First-principles data

monoclinic indium tantalate, lanthanum substituting for tantalum, site fraction 1/4 by optB88-vdW → net spin moment of the cell 2 μB, largest spin moment on one atom 0.350 μB
orthorhombic Cd3Se2Te (Imm2) by DFT (LDA) → theoretical band gap 0.2 eV
Y3MnAl3Si2 (P-62m), (10-10) surface, 17.7 Å film by DFT (LDA) (remark: not the ground state) → density of states within about 0.2 eV of the Fermi level 0.670 states/eV per atom, spin polarisation near the Fermi level -48.85 %, largest spin moment on one atom 2.252 μB
hexagonal lanthanum zirconium nickel boride LaZrNi8B2 (P6/mmm), neutral zirconium-on-nickel antisite defect (6-fold site), vs. pure elements, 36 atoms/cell by vdW-DF (remark: doubtful: it includes the strain energy of another functional's geometry) → defect formation energy 1.2 eV
Sc3RuGa2Al3 (P-62m) by HSEsol → theoretical band gap 0.0 eV
monoclinic barium yttrium manganese sulfide BaYMnS4 (P2_1/m), neutral yttrium-on-manganese antisite defect, 28-atom simulation cell by PBEsol+DMFT → largest lasting moment of a d shell in the paramagnet 3.750 μB, largest instantaneous moment of a d shell 3.887 μB
orthorhombic calcium gallium oxide Ca2Ga2O5 (Ima2), cobalt substituting for gallium (4-fold site), 12.5% Co-doped by DFT (r2SCAN) → net spin moment of the cell 4 μB, largest spin moment on one atom 2.811 μB
monoclinic Cu2Hg4Al2Te3Se5 (Pm) by optB88-vdW (remark: doubtful: it includes the strain energy of another functional's geometry) → energy of formation -0.4 eV/atom
Fe4Pt2Pd2Ni (C2/m), (100) surface, 10.7 Å film by PET-OMat-S (machine-learned potential) → surface energy 1.9 J/m2
trigonal TiSnS2Se2 (P-3m1), neutral missing selenium atom, vs. pure elements, 54 atoms/cell by PET-OMat-S+D3(BJ) (machine-learned potential) → defect formation energy 1.2 eV
trigonal Ta-W-Mo compound Ta3W4Mo2 (P-3m1), (10-10) surface plane, 7.8 Å slab by r2SCAN+SOC → work function 4.1 eV
tetragonal Sc-Zr-Al compound Sc12ZrAl3 (P4/mmm), neutral aluminum interstitial, 32-atom simulation cell by DFT (r2SCAN) → density of states within about 0.4 eV of the Fermi level 1.136 states/eV per atom
tetragonal calcium palladium tin silicide Ca2Pd4SnSi3 (P-4m2), aluminum substituting for silicon (5-fold site), site fraction 1/12 by hybrid DFT (HSE06) → density of states within about 0.4 eV of the Fermi level 0.382 states/eV per atom
monoclinic strontium metaniobate (C2/m), sulfur substituting for oxygen (site 1 of 3), site fraction 1/18 by GW (G0W0@r2SCAN) → theoretical widest gap near the Fermi level 4.737 eV, theoretical gap between filled and empty levels 4.737 eV; vs observed: undoped SrNb2O6 (P21/c): band gap = 4.18 eV (powder, UV-vis diffuse reflectance absorption edge)
tetragonal Rh-Pd compound RhPd2 (I4/mmm), ruthenium substituting for rhodium, site fraction 1/9 by DFT (r2SCAN) (remark: doubtful) → net spin moment of the cell 19.56 μB
cubic Hf-Pd-Zn compound HfPdZn2 (F-43m), (110) surface plane, 4.4 Å slab by DFT-PBEsol → surface energy 1.6 J/m2